Calculated properties

| formula | symmetry | measured | theory | result |
|---|---|---|---|---|
| AlC2LiN4 | #12 | - | r2SCAN meta-GGA | electronic permittivity 3.43; lowest optical vibration at Γ 192 cm⁻¹; highest vibration at Γ, with the longitudinal shift 2311 cm⁻¹ |
| Li8Pb5 | #139 | - | DFT (PBE) | magnetic moment 0.00 μB per atom |
| ZnCH2F4 | #216 | - | r2SCAN meta-GGA | formation energy -1.57 eV per atom |
| OPb | #129 | - | r2SCAN meta-GGA | hole mass in the heaviest direction 3.603 mₑ; holes' distance to the next band at their edge 1.76 eV |
| CrB-type RuTh | - | - | DFT (PBEsol) | phonon-limited resistivity at 300 K 23.3 μΩ cm |
| LiN3Ti | #12 | - | r²SCAN+D4 | strongest infrared line 216 cm⁻¹; strength of the strongest infrared line 2415 km/mol per formula unit; strength per volume of all the infrared lines 183.02 km/mol per Å³; highest vibration at Γ, without the longitudinal shift 2312 cm⁻¹ |
| CsHgTaTe4 | #82 | - | r2SCAN meta-GGA | formation energy -0.57 eV per atom |
| CsMoO6Ta | #46 | - | r2SCAN meta-GGA | density 5.90 g/cm³; energy above competing phases -32 meV/atom; cohesive energy 6.09 eV/atom |
| C14 Ni3SiTi2 | - | - | r2SCAN meta-GGA | largest atomic moment 0.57 μB; magnetisation 0.26 T; size of the spin polarisation at Fermi level 42 % |
| O3SbTl | #163 | O3SbTl (P6322): volume = 17.40 Å³/atom (diffraction) | r2SCAN meta-GGA | volume 18.3 Å³ per atom |
| CsIn2Sb3Zn | #131 | - | r²SCAN+rVV10 | volume 35.1 Å³ per atom |
| Be12Hf | #139 | - | r2SCAN meta-GGA | volume 8.9 Å³ per atom |
| IrKS2 | #166 | - | r²SCAN+rVV10 | magnetic moment 0.00 μB per atom |
| Na2O3Zr | #12 | - | r²SCAN+rVV10 | static dielectric constant 13.1 |
| In3PS2 | #156 | - | r²SCAN+rVV10 | density 4.67 g/cm³; energy above competing phases 42 meV/atom; cohesive energy 3.49 eV/atom |
| Li2MgS4Zr | #12 | - | r2SCAN meta-GGA | calculated band gap 1.68 eV |